Calculated properties

- chalcopyrite AgAlS2 (space group I-42d): DD-PBE0 calculated largest Eg near the Fermi energy 3.379 eV, calculated E_gap (HOMO-LUMO) 3.379 eV [expt.: band gap 3.13 eV (chalcopyrite)]
- alpha-Cs₃Sb₂Cl₉ (space group P3̄m1): HSE calculated largest Eg near the Fermi energy 2.992 eV, calculated E_gap (HOMO-LUMO) 2.992 eV [expt.: optical gap 3.09 eV (powder)]